Relaxed structures from a DFT study of Se on O's site in HfSiO4 (I41/amd)

They can include metastable forms and reference structures, such as a clean host or a free molecule. Learned potentials proposed many of the starting structures, and made any amorphous part.

A periodic cell (Hf16O63SeSi16), relaxed in r2SCAN with forces of up to 0.45 eV/Å left:
96
Lattice="6.5812 -6.5812 5.9708 6.5812 6.5812 5.9708 -6.5812 -6.5812 5.9708" pbc="T T T"
Se 0.398 0.353 1.292
O -1.21 -1.783 2.634
O 1.259 -1.913 2.703
Si 0.012 -1.692 3.708
Hf 3.295 1.657 3.735
O 3.245 -0.429 4.115
O 3.355 -2.871 4.155
O 0.02 -0.405 4.716
O -0.032 -2.857 4.851
Hf 0.021 -4.92 5.246
Si 3.291 -1.638 5.208
O -2.041 -4.93 5.639
O 2.105 -4.936 5.645
O 4.541 -4.935 5.615
O -4.441 -4.809 5.552
O 4.517 1.618 5.628
O 2.087 1.612 5.67
O 2.073 -1.65 6.283
O 4.505 -1.596 6.288
Hf 6.522 4.628 6.618
Si -3.275 -4.919 6.696
Si 3.337 -4.935 6.71
Hf -0.001 -1.654 6.685
Hf 6.576 -1.605 6.685
Si 3.311 1.625 6.724
O 0.013 -6.148 7.127
O 0.013 -3.72 7.138
O 6.595 0.377 7.142
O 6.578 2.717 7.099
O 6.495 -3.562 7.153
O -3.258 -6.144 7.776
O 3.356 -6.148 7.796
O -3.299 -3.719 7.793
O 3.316 -3.715 7.781
O 3.318 0.42 7.81
O 3.313 2.852 7.788
Hf -3.308 -8.256 8.196
Hf 3.306 -8.233 8.204
Si 0.004 -4.939 8.205
Hf 3.291 -1.646 8.205
Si 6.596 1.564 8.239
Si 6.571 -4.548 8.41
O -1.218 -8.225 8.601
O 1.225 -8.22 8.606
O -1.222 -1.67 8.574
O 1.216 -1.671 8.587
O 7.795 -1.635 8.65
O 5.351 -1.6 8.653
O -1.214 -4.954 9.278
O 1.222 -4.957 9.278
O 5.38 1.624 9.297
O 7.812 1.626 9.3
O 5.336 -4.714 9.409
O 7.802 -4.556 9.46
Si -0.009 -1.668 9.649
Si 0.002 -8.231 9.666
Hf 3.283 -4.927 9.713
Si 6.572 -1.598 9.722
Hf 9.884 1.644 9.705
Hf 3.312 1.653 9.7
O 3.3 -9.424 10.086
O 3.305 -7.002 10.103
O 3.282 -2.862 10.092
O 9.911 -2.86 10.11
O 3.25 -0.427 10.139
O 9.882 -0.429 10.114
O 0.002 -9.431 10.749
O 0.001 -7.016 10.748
O -0.025 -2.929 10.702
O -0.021 -0.464 10.71
O 6.535 -2.785 10.842
O 6.592 -0.384 10.793
Hf 0.019 -11.483 11.077
Si 3.292 -8.222 11.179
Hf 0.002 -5.001 11.158
Hf 6.584 -4.9 11.246
Si 3.274 -1.667 11.189
Si 9.862 -1.648 11.182
O 4.498 -4.959 11.635
O 2.067 -4.948 11.607
O 2.071 -8.222 12.255
O 4.503 -8.219 12.257
O 2.06 -1.796 12.254
O 11.079 -1.692 12.258
O 4.488 -1.635 12.271
O 8.656 -1.639 12.266
Si 3.28 -4.955 12.696
Hf 6.569 -1.627 12.68
O 6.585 -6.165 13.074
O 6.587 -3.722 13.098
O 3.262 -6.171 13.769
O 3.309 -3.747 13.78
Hf 3.285 -8.229 14.172
Si 6.587 -4.954 14.153
O 5.366 -4.957 15.218
O 7.81 -4.947 15.217

A periodic cell (Hf16O63SeSi16, charge +2), relaxed in r2SCAN with forces of up to 0.18 eV/Å left:
96
Lattice="6.5812 -6.5812 5.9708 6.5812 6.5812 5.9708 -6.5812 -6.5812 5.9708" pbc="T T T"
O 1.177 -1.586 2.583
O -1.234 -1.85 2.684
Si -0.001 -1.657 3.724
Hf 3.3 1.634 3.731
O 3.34 -2.907 4.142
O 3.284 -0.457 4.127
O 0.092 -2.854 4.817
O -0.045 -0.392 4.753
Hf 0.007 -4.909 5.237
Si 3.306 -1.672 5.213
O -4.481 -4.985 5.629
O -2.048 -4.921 5.641
O 2.228 -4.919 5.556
O 2.066 1.621 5.645
O 4.5 1.635 5.614
O 4.774 -5.206 6.068
O 4.528 -1.679 6.292
O 2.092 -1.642 6.292
Hf 6.643 4.667 6.602
Si -3.262 -4.943 6.718
Hf 0.019 -1.635 6.702
Hf 6.603 -1.585 6.687
Si 3.289 1.621 6.706
Si 3.23 -4.97 6.8
O 0.049 -6.126 7.109
O 0.045 -3.711 7.12
O 6.733 -3.613 7.085
O 6.551 0.399 7.128
O 6.588 2.758 7.088
Se 5.764 -6.217 7.314
O -3.297 -6.158 7.792
O -3.301 -3.727 7.786
O 3.286 -3.725 7.805
O 3.331 0.413 7.79
O 3.277 2.826 7.797
O 3.105 -6.175 7.856
Hf 3.268 -8.293 8.221
Hf -3.276 -8.215 8.197
Si 0.008 -4.923 8.201
Hf 3.304 -1.641 8.205
Si 6.558 1.589 8.213
Si 6.563 -4.478 8.407
O -1.221 -8.197 8.599
O 1.213 -8.244 8.608
O 5.391 -1.672 8.637
O -1.207 -1.645 8.61
O 1.233 -1.616 8.591
O 7.82 -1.61 8.631
O -1.224 -4.951 9.261
O 1.199 -4.927 9.304
O 7.798 -4.862 9.325
O 7.781 1.632 9.27
O 5.368 1.654 9.297
O 5.345 -4.496 9.46
Hf 9.807 1.622 9.582
Si -0.008 -8.221 9.667
Si 0.021 -1.629 9.667
Si 6.611 -1.597 9.719
Hf 3.327 1.633 9.68
Hf 3.248 -4.919 9.76
O 3.244 -9.467 10.123
O 3.354 -7.017 10.107
O 9.858 -2.868 10.084
O 3.234 -2.85 10.116
O 3.319 -0.42 10.106
O 9.929 -0.416 10.13
O -0.009 -9.44 10.74
O 0.03 -2.895 10.714
O 0.002 -7.018 10.758
O 6.675 -2.795 10.829
O 0.044 -0.432 10.772
O 6.592 -0.373 10.779
Hf 0.158 -11.447 11.067
Hf -0.021 -4.986 11.145
Si 3.311 -8.233 11.187
Si 9.879 -1.667 11.179
Si 3.309 -1.635 11.181
Hf 6.568 -4.898 11.264
O 2.045 -4.961 11.6
O 4.483 -4.959 11.633
O 11.1 -1.772 12.247
O 4.527 -8.265 12.266
O 2.087 -8.197 12.257
O 2.087 -1.645 12.259
O 4.518 -1.643 12.264
O 8.678 -1.636 12.276
Si 3.258 -4.952 12.676
Hf 6.602 -1.62 12.677
O 6.541 -6.147 13.106
O 6.537 -3.709 13.118
O 3.243 -3.726 13.746
O 3.265 -6.16 13.762
Hf 3.307 -8.251 14.164
Si 6.541 -4.934 14.18
O 7.801 -4.937 15.221
O 5.353 -4.929 15.315

A periodic cell (Hf16O63SeSi16, charge +4), relaxed in r2SCAN with forces of up to 0.16 eV/Å left:
96
Lattice="6.5812 -6.5812 5.9708 6.5812 6.5812 5.9708 -6.5812 -6.5812 5.9708" pbc="T T T"
O 1.28 -1.669 2.624
O -1.121 -1.738 2.654
Si 0.104 -1.709 3.749
Hf 3.308 1.625 3.741
O 3.355 -2.902 4.137
O 3.309 -0.451 4.136
O 0.071 -2.924 4.802
O 0.019 -0.489 4.832
Hf -0.015 -4.946 5.21
Si 3.311 -1.67 5.214
O 2.135 -4.86 5.499
O -2.069 -4.905 5.635
O 4.5 1.662 5.631
O -4.515 -4.982 5.659
O 2.074 1.67 5.668
O 4.656 -5.17 6.172
O 4.527 -1.669 6.287
O 2.083 -1.633 6.291
Si -3.277 -4.94 6.729
Hf 6.613 -1.57 6.663
Si 3.305 1.675 6.729
Hf 6.77 4.714 6.664
Si 3.071 -4.888 6.785
Hf 0.032 -1.682 6.764
O -0.009 -6.12 7.137
O 0.026 -3.718 7.121
O 6.558 0.433 7.069
O 6.587 2.801 7.116
O 6.739 -3.679 7.181
Se 5.242 -6.371 7.548
O -3.232 -6.173 7.779
O 2.731 -6.066 7.833
O -3.332 -3.724 7.807
O 3.186 -3.66 7.811
O 3.28 0.466 7.806
O 3.331 2.889 7.807
Hf -3.227 -8.218 8.209
Hf 3.243 -8.244 8.238
Si -0.04 -4.903 8.219
Hf 3.295 -1.592 8.19
Si 6.556 1.584 8.194
O 5.38 -1.511 8.543
O 1.22 -8.261 8.648
O -1.184 -8.208 8.63
O 1.235 -1.582 8.648
O 7.839 -1.532 8.563
Si 6.723 -4.166 8.695
O -1.188 -1.613 8.662
O 5.325 -5.073 8.922
O 7.779 1.565 9.242
O 7.823 -5.138 9.295
O -1.252 -4.925 9.284
O 5.377 1.593 9.301
O 1.119 -4.846 9.357
Si 6.597 -1.57 9.591
Hf 9.805 1.643 9.556
Si 0.006 -8.215 9.722
Hf 3.122 -4.898 9.704
Si 0.03 -1.575 9.737
Hf 3.317 1.648 9.699
O 3.308 -9.429 10.103
O 3.372 -7 10.069
O 6.548 -3.183 10.073
O 3.37 -2.853 10.091
O 9.871 -2.846 10.108
O 3.343 -0.411 10.122
O 9.913 -0.382 10.128
O -0.009 -9.423 10.803
O 0.023 -6.99 10.762
O 0.048 -2.837 10.786
O 6.624 -0.591 10.85
O 0.064 -0.385 10.883
Hf 0.109 -11.429 11.139
Si 3.346 -8.207 11.182
Hf -0.04 -4.944 11.175
Si 3.395 -1.643 11.173
Si 9.886 -1.626 11.178
Hf 6.648 -5.115 11.335
O 4.546 -4.94 11.504
O 2.084 -4.927 11.585
O 2.111 -8.185 12.233
O 4.553 -8.245 12.278
O 2.172 -1.657 12.259
O 4.61 -1.692 12.25
O 8.67 -1.698 12.27
O 11.149 -1.614 12.266
Si 3.344 -4.934 12.617
Hf 6.616 -1.566 12.797
O 6.561 -3.706 13.043
O 6.57 -6.136 13.156
O 3.355 -6.141 13.713
O 3.321 -3.726 13.715
Hf 3.34 -8.225 14.158
Si 6.553 -4.876 14.203
O 5.369 -4.893 15.343
O 7.79 -4.853 15.264

A periodic cell (Hf16O63SeSi16, charge -2), relaxed in r2SCAN with forces of up to 0.38 eV/Å left:
96
Lattice="6.5812 -6.5812 5.9708 6.5812 6.5812 5.9708 -6.5812 -6.5812 5.9708" pbc="T T T"
O -1.244 -1.867 2.689
O 1.242 -1.863 2.687
Si 0 -1.742 3.723
Hf 3.248 1.651 3.745
O 3.313 -2.867 4.136
O 3.246 -0.43 4.122
O 0.001 -2.934 4.841
O 0 -0.486 4.773
Hf 0 -5.07 5.201
Si 3.279 -1.646 5.199
O -4.477 -4.885 5.582
O 4.476 -4.879 5.582
O 4.508 1.647 5.632
O -2.069 -4.96 5.651
O 2.068 -4.961 5.65
O 2.082 1.599 5.702
O 4.506 -1.602 6.25
O 2.076 -1.663 6.285
Hf 6.581 -1.56 6.644
Hf 6.582 4.752 6.641
Si -3.312 -4.934 6.709
Si 3.311 -4.934 6.709
Hf 0 -1.701 6.687
Si 3.309 1.636 6.734
O 6.59 -3.562 6.97
O 0 -6.161 7.108
O 0 -3.738 7.135
O 6.582 0.45 7.068
O 6.581 2.782 7.116
Se 6.573 -6.108 7.427
O -3.326 -6.149 7.79
O 3.324 -6.149 7.79
O -3.336 -3.713 7.782
O 3.334 -3.714 7.783
O 3.3 0.427 7.807
O 3.295 2.849 7.807
Hf -3.317 -8.236 8.195
Hf 3.316 -8.236 8.195
Si 0 -4.951 8.198
Hf 3.319 -1.628 8.194
Si 6.581 1.589 8.215
O -1.235 -8.195 8.6
O 1.234 -8.195 8.6
Si 6.582 -4.003 8.586
O -1.223 -1.673 8.594
O 1.222 -1.673 8.594
O 5.308 -1.422 8.58
O 7.854 -1.421 8.581
O -1.225 -4.957 9.266
O 1.224 -4.957 9.266
O 5.364 1.599 9.283
O 7.798 1.6 9.284
O 5.334 -4.728 9.481
O 7.828 -4.73 9.479
Si -0.001 -8.211 9.643
Si 6.581 -1.927 9.581
Hf 3.332 -4.93 9.718
Si 0 -1.657 9.659
Hf 3.286 1.639 9.709
Hf 9.875 1.64 9.709
O 3.266 -9.45 10.108
O 3.337 -7.012 10.092
O 3.306 -2.851 10.102
O 9.855 -2.851 10.101
O 3.241 -0.421 10.135
O 9.923 -0.421 10.136
O -0.001 -9.421 10.693
O -0.001 -6.993 10.726
O 0 -2.913 10.708
O 0 -0.464 10.74
O 6.581 -0.546 10.735
O 6.581 -2.861 11.013
Hf 0.001 -11.477 11.16
Si 3.302 -8.227 11.169
Hf 0 -4.954 11.157
Si 3.288 -1.649 11.188
Si 9.874 -1.65 11.189
Hf 6.581 -4.959 11.27
O 2.073 -4.934 11.602
O 4.499 -4.982 11.674
O 2.075 -8.18 12.22
O 4.505 -8.244 12.255
O 2.073 -1.738 12.257
O 11.089 -1.742 12.258
O 4.479 -1.627 12.286
O 8.683 -1.627 12.286
Si 3.271 -4.945 12.706
Hf 6.581 -1.653 12.655
O 6.581 -6.201 13.107
O 6.581 -3.747 13.177
O 3.28 -6.153 13.779
O 3.285 -3.731 13.777
Hf 3.261 -8.209 14.164
Si 6.581 -4.991 14.194
O 5.352 -4.99 15.245
O 7.81 -4.99 15.245

A periodic cell (Hf16O63SeSi16, charge -1, atomic moments summing to 0.6 μB), relaxed in r2SCAN with forces of up to 0.33 eV/Å left:
96
Lattice="6.5812 -6.5812 5.9708 6.5812 6.5812 5.9708 -6.5812 -6.5812 5.9708" pbc="T T T"
O -1.24 -1.861 2.682
O 1.239 -1.859 2.681
Si 0 -1.719 3.718
Hf 3.273 1.649 3.747
O 3.316 -2.865 4.138
O 3.252 -0.431 4.124
O 0 -2.9 4.848
O 0 -0.454 4.755
Hf 0 -4.995 5.223
Si 3.283 -1.644 5.204
O -4.484 -4.885 5.582
O 4.484 -4.882 5.582
O 4.514 1.635 5.634
O -2.072 -4.953 5.651
O 2.071 -4.954 5.651
O 2.084 1.596 5.696
O 2.075 -1.657 6.289
O 4.506 -1.604 6.266
Hf 6.581 -1.567 6.639
Hf 6.582 4.721 6.645
Si -3.314 -4.937 6.708
Si 3.313 -4.937 6.708
Hf 0 -1.682 6.691
Si 3.312 1.627 6.735
O 6.585 -3.547 7
O 0 -6.156 7.111
O 0 -3.732 7.134
O 6.581 0.422 7.109
O 6.581 2.765 7.11
Se 6.576 -6.121 7.391
O -3.33 -6.152 7.79
O 3.328 -6.152 7.79
O -3.324 -3.718 7.784
O 3.323 -3.719 7.785
O 3.32 0.416 7.81
O 3.295 2.844 7.805
Hf -3.315 -8.241 8.197
Hf 3.314 -8.241 8.196
Si 0 -4.947 8.199
Hf 3.298 -1.644 8.2
Si 6.581 1.589 8.228
Si 6.582 -4.19 8.515
O -1.229 -8.2 8.592
O 1.229 -8.2 8.593
O -1.219 -1.669 8.594
O 1.219 -1.669 8.594
O 5.331 -1.549 8.61
O 7.831 -1.548 8.611
O -1.222 -4.956 9.269
O 1.221 -4.955 9.27
O 5.365 1.616 9.294
O 7.797 1.616 9.295
O 5.327 -4.689 9.475
O 7.835 -4.691 9.475
Si -0.001 -8.211 9.642
Hf 3.307 -4.932 9.718
Si 6.581 -1.764 9.661
Si 0 -1.655 9.664
Hf 3.289 1.641 9.709
Hf 9.872 1.642 9.709
O 3.264 -9.447 10.109
O 3.33 -7.012 10.094
O 3.276 -2.859 10.105
O 9.886 -2.859 10.104
O 3.255 -0.428 10.129
O 9.909 -0.428 10.13
O -0.001 -9.416 10.702
O -0.001 -6.995 10.729
O 0 -2.912 10.714
O 0 -0.459 10.74
O 6.581 -0.48 10.75
O 6.582 -2.835 10.926
Hf 0 -11.471 11.129
Si 3.298 -8.225 11.175
Hf 0 -4.962 11.159
Si 3.284 -1.654 11.189
Si 9.879 -1.655 11.189
Hf 6.581 -4.948 11.263
O 2.067 -4.946 11.605
O 4.497 -4.985 11.667
O 2.075 -8.184 12.237
O 4.506 -8.239 12.259
O 2.072 -1.732 12.263
O 11.09 -1.735 12.263
O 4.489 -1.636 12.273
O 8.673 -1.636 12.273
Si 3.269 -4.954 12.706
Hf 6.581 -1.642 12.665
O 6.581 -6.188 13.097
O 6.581 -3.738 13.134
O 3.261 -6.165 13.782
O 3.285 -3.737 13.775
Hf 3.282 -8.225 14.171
Si 6.581 -4.972 14.176
O 5.354 -4.972 15.231
O 7.808 -4.972 15.231

A periodic cell (Hf16O63SeSi16, charge +1, atomic moments summing to 0.7 μB), relaxed in r2SCAN with forces of up to 0.22 eV/Å left:
96
Lattice="6.5812 -6.5812 5.9708 6.5812 6.5812 5.9708 -6.5812 -6.5812 5.9708" pbc="T T T"
Se 0.408 0.34 1.327
O -1.195 -1.749 2.619
O 1.259 -1.901 2.692
Si 0.016 -1.688 3.714
Hf 3.303 1.666 3.755
O 3.258 -0.432 4.109
O 3.361 -2.877 4.157
O 0.029 -0.398 4.714
O -0.031 -2.858 4.846
Hf 0.023 -4.92 5.248
Si 3.295 -1.639 5.209
O 4.573 -4.968 5.649
O 2.119 -4.933 5.639
O -4.481 -4.817 5.573
O 4.522 1.621 5.627
O -2.056 -4.953 5.654
O 2.091 1.616 5.668
O 2.075 -1.646 6.284
O 4.51 -1.601 6.288
Hf 6.534 4.595 6.624
Si -3.296 -4.903 6.694
Si 3.339 -4.937 6.715
Hf 0.001 -1.653 6.693
Hf 6.58 -1.598 6.676
Si 3.315 1.627 6.726
O 0.019 -6.147 7.117
O 0.014 -3.719 7.137
O 6.506 -3.58 7.116
O 6.595 0.37 7.145
O 6.58 2.704 7.104
O -3.46 -6.148 7.757
O 3.357 -6.148 7.802
O -3.276 -3.718 7.799
O 3.314 -3.717 7.787
O 3.325 0.423 7.812
O 3.326 2.855 7.788
Hf -3.297 -8.278 8.204
Hf 3.3 -8.231 8.21
Si 0.001 -4.941 8.198
Hf 3.289 -1.646 8.204
Si 6.598 1.549 8.247
Si 6.589 -4.466 8.432
O -1.219 -8.207 8.595
O 1.224 -8.22 8.598
O -1.22 -1.66 8.583
O 1.218 -1.663 8.596
O 7.795 -1.657 8.647
O 5.356 -1.623 8.645
O -1.23 -4.986 9.257
O 1.213 -4.959 9.279
O 5.382 1.621 9.305
O 7.815 1.622 9.303
O 5.342 -4.731 9.379
O 7.825 -4.549 9.445
Si 0.002 -8.226 9.658
Hf 3.272 -4.929 9.714
Si -0.008 -1.66 9.658
Si 6.572 -1.601 9.721
Hf 3.316 1.649 9.694
Hf 9.88 1.636 9.701
O 3.306 -9.434 10.093
O 3.306 -7.005 10.101
O 3.275 -2.862 10.104
O 9.925 -2.858 10.119
O 3.252 -0.421 10.134
O 9.884 -0.428 10.112
O -0.003 -9.431 10.735
O 0.004 -7.021 10.749
O -0.032 -2.935 10.703
O -0.018 -0.461 10.735
O 6.532 -2.799 10.832
O 6.594 -0.388 10.791
Hf 0.023 -11.468 11.054
Si 3.297 -8.223 11.181
Hf 0.007 -5.014 11.153
Si 3.269 -1.655 11.189
Si 9.873 -1.641 11.187
Hf 6.581 -4.911 11.256
O 2.063 -4.951 11.605
O 4.499 -4.959 11.626
O 2.073 -8.229 12.255
O 4.51 -8.215 12.259
O 2.039 -1.756 12.253
O 11.096 -1.668 12.262
O 4.475 -1.621 12.281
O 8.665 -1.64 12.27
Si 3.28 -4.959 12.69
Hf 6.573 -1.626 12.67
O 6.583 -6.162 13.072
O 6.582 -3.717 13.095
O 3.266 -6.168 13.77
O 3.301 -3.745 13.771
Si 6.587 -4.95 14.146
Hf 3.291 -8.225 14.17
O 5.371 -4.95 15.222
O 7.81 -4.944 15.211

A periodic cell (Hf16O63SeSi16, charge +3, atomic moments summing to 0.8 μB), relaxed in r2SCAN with forces of up to 0.24 eV/Å left:
96
Lattice="6.5812 -6.5812 5.9708 6.5812 6.5812 5.9708 -6.5812 -6.5812 5.9708" pbc="T T T"
O -1.164 -1.673 2.632
O 1.245 -1.652 2.611
Si 0.057 -1.683 3.722
Hf 3.29 1.617 3.735
O 3.298 -0.468 4.132
O 3.355 -2.916 4.152
O 0.041 -2.908 4.778
O 0.018 -0.489 4.834
Hf -0.009 -4.93 5.227
Si 3.313 -1.681 5.218
O 2.154 -4.888 5.546
O -4.512 -4.971 5.647
O -2.067 -4.926 5.632
O 4.489 1.647 5.618
O 2.055 1.632 5.651
O 4.69 -5.156 5.998
O 2.09 -1.67 6.294
O 4.528 -1.664 6.295
Hf 6.7 4.731 6.624
Si -3.279 -4.949 6.722
Hf 0.028 -1.678 6.734
Hf 6.609 -1.561 6.676
Si 3.284 1.639 6.71
Si 3.16 -4.948 6.786
O 0.018 -6.129 7.149
O 0.025 -3.725 7.109
O 6.546 0.451 7.068
O 6.569 2.814 7.115
O 6.673 -3.596 7.278
Se 5.547 -6.172 7.356
O -3.243 -6.179 7.776
O 2.929 -6.167 7.814
O -3.324 -3.731 7.791
O 3.289 -3.724 7.814
O 3.285 0.431 7.795
O 3.307 2.849 7.798
Hf 3.265 -8.272 8.217
Hf -3.259 -8.227 8.212
Si -0.011 -4.907 8.221
Hf 3.306 -1.629 8.194
Si 6.556 1.604 8.196
O 7.846 -1.408 8.544
O 1.217 -8.27 8.64
O -1.194 -8.226 8.628
O -1.195 -1.641 8.627
O 1.238 -1.63 8.612
O 5.385 -1.498 8.585
Si 6.67 -4.089 8.8
O 7.823 -5.086 9.278
O -1.236 -4.924 9.277
O 1.176 -4.878 9.325
O 5.372 1.602 9.297
O 7.774 1.59 9.26
O 5.346 -4.828 9.409
Si 6.635 -1.486 9.606
Hf 9.81 1.624 9.596
Si 0.005 -8.229 9.715
Hf 3.223 -4.927 9.746
Si 0.028 -1.613 9.69
Hf 3.321 1.631 9.681
O 3.317 -9.453 10.097
O 3.358 -7.019 10.09
O 3.326 -2.855 10.101
O 9.838 -2.861 10.074
O 3.321 -0.418 10.117
O 9.914 -0.405 10.143
O 6.742 -3.033 10.171
O -0.001 -9.433 10.806
O 0.014 -7.001 10.757
O 0.03 -2.86 10.756
O 0.061 -0.409 10.793
O 6.612 -0.501 10.861
Hf 0.126 -11.45 11.083
Si 3.336 -8.232 11.178
Hf -0.035 -4.954 11.157
Si 9.854 -1.666 11.174
Si 3.36 -1.646 11.178
Hf 6.577 -5.09 11.288
O 4.502 -4.954 11.632
O 2.058 -4.941 11.599
O 2.103 -8.217 12.231
O 4.583 -1.695 12.249
O 4.541 -8.253 12.273
O 2.137 -1.653 12.259
O 8.628 -1.716 12.252
O 11.081 -1.71 12.263
Si 3.275 -4.943 12.676
Hf 6.602 -1.575 12.782
O 6.559 -3.709 13.026
O 6.558 -6.154 13.136
O 3.303 -6.152 13.759
O 3.252 -3.728 13.757
Hf 3.33 -8.239 14.154
Si 6.551 -4.89 14.165
O 7.793 -4.875 15.228
O 5.365 -4.888 15.298

A periodic cell (Hf16O63SeSi16, charge +5, atomic moments summing to 0.8 μB), relaxed in r2SCAN with forces of up to 0.13 eV/Å left:
96
Lattice="6.5812 -6.5812 5.9708 6.5812 6.5812 5.9708 -6.5812 -6.5812 5.9708" pbc="T T T"
O -1.195 -1.564 2.551
O 1.194 -1.647 2.583
Si -0.004 -1.669 3.685
Hf 3.435 1.376 3.878
O 3.251 -2.948 4.119
O 3.308 -0.568 4.161
O -0.033 -2.891 4.753
O 0.039 -0.474 4.785
Si 3.279 -1.787 5.24
Hf -0.043 -4.918 5.251
O 2.068 -4.976 5.613
O 4.552 -4.934 5.598
O -4.718 -5.041 5.712
O -2.207 -4.836 5.697
O 2.113 1.542 5.693
O 4.545 1.579 5.672
O 4.509 -1.753 6.293
O 2.07 -1.719 6.315
Si -3.453 -4.953 6.738
Si 3.296 -4.963 6.674
Hf 0.031 -1.669 6.687
Hf 6.534 -1.565 6.65
Hf 6.571 4.714 6.682
Si 3.321 1.599 6.766
O -0.063 -6.125 7.14
O -0.002 -3.705 7.109
O 6.614 0.4 7.119
O 6.569 2.783 7.13
O 6.851 -3.677 7.63
O 3.352 -6.194 7.737
O -3.269 -6.14 7.834
O 3.322 -3.767 7.787
O 3.32 0.389 7.834
O 3.327 2.831 7.813
Se 6.218 -5.315 7.892
Hf -3.306 -8.272 8.174
Hf 3.264 -8.262 8.181
Si -0.018 -4.902 8.199
Hf 3.254 -1.668 8.223
Si 6.563 1.581 8.233
O -1.229 -8.275 8.637
O 1.19 -8.238 8.637
O -1.219 -1.678 8.644
O 7.83 -1.679 8.606
O 1.198 -1.596 8.636
O 5.356 -1.521 8.561
Si 8.062 -3.389 8.971
O 5.371 -5.1 9.324
O 1.197 -4.968 9.268
O -1.224 -4.864 9.286
O 5.357 1.59 9.322
O 7.776 1.56 9.297
O 7.961 -4.996 9.399
Si -0.018 -8.25 9.719
Hf 3.214 -4.955 9.667
Si 0.003 -1.641 9.729
Si 6.49 -1.538 9.67
Hf 3.302 1.625 9.698
Hf 9.816 1.624 9.666
O 9.501 -2.948 10.043
O 3.255 -9.458 10.094
O 3.29 -7.02 10.068
O 3.305 -2.866 10.083
O 9.884 -0.492 10.058
O 3.282 -0.422 10.142
O 6.837 -3.033 10.271
O -0.003 -9.449 10.84
O -0.057 -7.015 10.77
O 0.035 -2.898 10.768
Hf -0.039 -11.522 10.865
O -0.05 -0.452 10.878
O 6.532 -0.488 10.851
Si 3.267 -8.228 11.152
Hf 6.624 -5.053 11.196
Hf 0.039 -4.961 11.175
Si 3.289 -1.66 11.187
Si 9.776 -1.692 11.159
O 4.529 -4.91 11.543
O 2.08 -4.934 11.567
O 2.061 -8.174 12.246
O 4.504 -8.228 12.243
O 11.046 -1.809 12.168
O 2.062 -1.662 12.263
O 4.525 -1.707 12.253
O 8.593 -1.648 12.268
Si 3.314 -4.885 12.62
Hf 6.557 -1.575 12.793
O 6.596 -3.703 12.941
O 6.557 -6.171 13.043
O 3.306 -6.104 13.71
O 3.254 -3.718 13.736
O 2.87 -10.246 13.797
Si 6.576 -4.901 14.038
Hf 3.43 -8.055 14.056
O 5.354 -4.91 15.123
O 7.774 -4.909 15.154

A periodic cell (Hf16O63SeSi16, charge +6), relaxed in r2SCAN with forces of up to 0.12 eV/Å left:
96
Lattice="6.5812 -6.5812 5.9708 6.5812 6.5812 5.9708 -6.5812 -6.5812 5.9708" pbc="T T T"
O -1.22 -1.574 2.556
O 1.176 -1.616 2.587
Si -0.028 -1.666 3.687
Hf 3.415 1.367 3.845
O 3.3 -2.969 4.104
O 3.281 -0.575 4.152
O -0.019 -2.895 4.75
O -0.009 -0.462 4.785
Si 3.267 -1.803 5.23
Hf -0.066 -4.914 5.256
O 2.395 -4.985 5.55
O 2.056 1.542 5.644
O 4.495 1.581 5.64
O -4.657 -5.021 5.707
O -2.158 -4.827 5.704
O 4.49 -1.78 6.293
O 2.053 -1.721 6.299
O 5.053 -5.015 6.357
Hf 6.511 -1.553 6.645
Si -3.399 -4.938 6.743
Hf 0.024 -1.667 6.691
Si 3.265 1.599 6.73
Hf 6.543 4.727 6.682
Si 3.404 -4.98 6.802
O -0.022 -6.114 7.122
O 0.037 -3.715 7.09
O 6.581 0.41 7.115
O 6.54 2.794 7.131
O 6.873 -3.631 7.622
O 3.223 -6.209 7.825
O -3.275 -6.139 7.827
O 3.256 -3.754 7.845
O 3.289 0.392 7.804
O 3.292 2.827 7.784
Se 6.344 -5.273 7.94
Hf -3.319 -8.267 8.164
Hf 3.238 -8.269 8.195
Si -0.023 -4.901 8.194
Hf 3.233 -1.665 8.227
Si 6.524 1.59 8.223
O -1.248 -8.254 8.631
O 1.168 -8.255 8.638
O -1.227 -1.696 8.637
O 1.181 -1.584 8.629
O 7.822 -1.649 8.623
O 5.339 -1.512 8.56
Si 8.05 -3.346 8.985
O 5.325 -5.079 9.231
O 1.15 -4.957 9.301
O 7.843 -5.017 9.306
O -1.258 -4.867 9.253
O 5.335 1.598 9.325
O 7.734 1.56 9.304
Hf 9.747 1.623 9.557
Si -0.041 -8.25 9.718
Hf 3.157 -4.96 9.685
Si -0.009 -1.637 9.728
Si 6.467 -1.523 9.674
Hf 3.302 1.624 9.656
O 9.461 -2.957 10.049
O 9.905 -0.488 10.038
O 3.237 -9.476 10.091
O 3.273 -7.03 10.098
O 3.275 -2.855 10.098
O 3.267 -0.406 10.137
O 6.814 -3.032 10.267
O -0.024 -9.456 10.836
O -0.083 -7.017 10.772
O 0.003 -2.89 10.772
Hf 0.081 -11.519 10.883
O 6.519 -0.471 10.852
O -0.047 -0.44 10.87
Si 3.25 -8.25 11.158
Hf 6.559 -5.051 11.219
Hf -0.005 -4.952 11.173
Si 9.755 -1.675 11.156
Si 3.266 -1.644 11.188
O 4.49 -4.902 11.512
O 2.034 -4.936 11.566
O 4.494 -8.266 12.243
O 11.021 -1.774 12.172
O 2.046 -8.204 12.258
O 4.506 -1.689 12.255
O 2.041 -1.64 12.268
O 8.565 -1.65 12.256
Si 3.278 -4.886 12.588
Hf 6.542 -1.575 12.797
O 6.522 -3.712 12.966
O 6.477 -6.163 13.061
O 3.292 -6.109 13.672
O 3.22 -3.722 13.709
O 2.881 -10.258 13.822
Hf 3.432 -8.064 14.046
Si 6.506 -4.904 14.074
O 7.762 -4.913 15.128
O 5.321 -4.92 15.228
